Calculations on In2Se3 in Cmc2_1, #36 with r2SCAN+rVV10 yield a modulus of rigidity of 12 GPa and a modulus of elasticity in tension of 32 GPa.

With r2SCAN, we obtain for LaNi4Cd in F-43m a mean atomic volume of 15.1 Å³ per atom.

Calculations on the (01-11) surface of Al2Cr4O9 in P-3c1 with r2SCAN (remark: may be polar) yield a surface energy γ of 2.14 J/m^2.

With r2SCAN, we obtain for karrooite (MgTi2O5) in Cmcm an E_form of -3.29 eV atom⁻¹. Experiment gives it a formation enthalpy of -2508 kJ/mol (powder, 298 K, quoted from thermochemical tables).

Calculations on Hf2N3 in Ia-3, #206 with r2SCAN yield a B0 of 224 GPa.

With r2SCAN, we obtain for PtReN2 in P-6m2 an E_form of -0.23 eV atom⁻¹.

With r2SCAN, we obtain for Ta5CN4 in P6_3/mmc, #194 an E_form of -1.18 eV atom⁻¹.

Calculations on the point defect Ca_{La} in BaLa2Ir2H12Te in C2/m, #12 with the study of a defect in HSE06 (on r2SCAN's structures) yield a donor level below the CBM (HSE06) of 2.28 eV, a HSE06 defect acceptor level above the VBM of 0.10 eV and a deepest defect level from the nearest band edge (HSE06) of 0.10 eV.

With r2SCAN+rVV10, we obtain for LiPtSc6I12 in R-3, #148 a mean atomic volume of 32.5 Å³ per atom.

Calculations on Rh3Bi14 in Fddd, #70 with r2SCAN+rVV10 yield a magnetic moment of 0.00 Bohr magnetons per atom.

With r2SCAN+rVV10, we obtain for Si3C3H in R-3m, #166 a mean atomic volume of 10.2 Å³ per atom.

With r2SCAN+rVV10, we obtain for Ac3BiS3 in R3c, #161 a modulus of rigidity of 30 GPa and a modulus of elasticity in tension of 78 GPa.

Calculations on calcite-type AlBO3 in R-3c, #167 with r2SCAN+rVV10 yield an E_form of -3.02 eV atom⁻¹.

Calculations on La4Bi2MgO4 in Cmce, #64 (elements: metals) with r2SCAN yield a lowest formation energy of an AB + BA antisite defect pair of 2.28 eV.

With PBEsol, we obtain for a (101)-oriented surface of NbW2B in Cmcm, #63 a surface energy γ of 3.49 J/m^2.

With r2SCAN, we obtain for the (001) surface of La5Sc3Ti3O18 in P-1 a surface energy γ of 1.28 J/m^2.

With r2SCAN, we obtain for Pt3InGe5 in Imm2, #44 a ρ_calc of 10.50 g/cm3, a formation energy ΔEcp relative to the most competing phases of 50 meV/atom, an atomization energy per atom of 4.65 eV atom⁻¹ and a DOS at the Fermi level of 0.28 per eV per atom.

Calculations on TaGaAs in P4/nmm, #129 with PBEsol yield a mean atomic volume of 16.6 Å³ per atom.

Calculations on Sc3CO2 in C2/m, #12 with PBEsol yield a ρ_calc of 4.37 g/cm3, a formation energy ΔEcp relative to the most competing phases of 16 meV/atom and a DOS at the Fermi level of 0.23 per eV per atom.

With r2SCAN+rVV10, we obtain for orthorhombic PdS2 a B0 of 53 GPa.

With r2SCAN, we obtain for TlAgMgHgS4 in I-4, #82 a calculated energy band gap of 0.69 eV.

Calculations on CaLaSi2 in Amm2, #38 with r2SCAN yield a mean atomic volume of 24.7 Å³ per atom.

Calculations on LaInO3 in R3c with r2SCAN yield a B0 of 129 GPa.

With r2SCAN+rVV10, we obtain for Zr4VMo12SbO48 in P3 a magnetic moment of 0.00 Bohr magnetons per atom.